Calculated properties

B8N6PAs in Pmm2, #25 (pressurized to 3 GPa) was studied in GFN1-xTB (tight binding), where its cell volume per atom equals 9.5 A^3/atom.
Within revTPSS, Ba2ZrTiO6 in Fm-3m is found to have a cell volume per atom of 13.9 A^3/atom.
GaIn2P3 in P3m1, #156 was studied in GFN1-xTB (tight binding), where its cell volume per atom equals 24.9 A^3/atom.
Within PET-MAD-S 1.6 (machine-learned potential), GeInSbS4 in I-4m2, #119 is found to have a cell volume per atom of 22.4 A^3/atom.
Within RPBE, GaAlAs2 in P3m1 is found to have a cell volume per atom of 24.4 A^3/atom.
Within LDA, ZnGaAlO4 in R3m, #160 is found to have a cell volume per atom of 10.1 A^3/atom.
Within r²SCAN, WMoReS9 in P3m1, #156 is found to have a cell volume per atom of 27.0 A^3/atom.
body-centered cubic K (pressurized to 3 GPa) was studied in PBE, where its cell volume per atom equals 49.6 A^3/atom. In the lab, K (Im-3m) at ambient pressure shows a volume of 72.23 Å³/atom (78 K, diffraction).
Within LDA, Pt5SbSi in P4/mmm is found to have a cell volume per atom of 15.7 A^3/atom.
Within PET-OMat-S (machine-learned potential), ordered Ba0.5Sr0.5TiO3 in Pmm2, #25 is found to have a cell volume per atom of 12.9 A^3/atom.
Ni2Co3Si10 in I4/mmm, #139 was studied in GFN1-xTB (tight binding), where its cell volume per atom equals 14.1 A^3/atom.
Zr3Co4Ge6 in I4/mmm, #139 was studied in PBE, where its cell volume per atom equals 15.7 A^3/atom.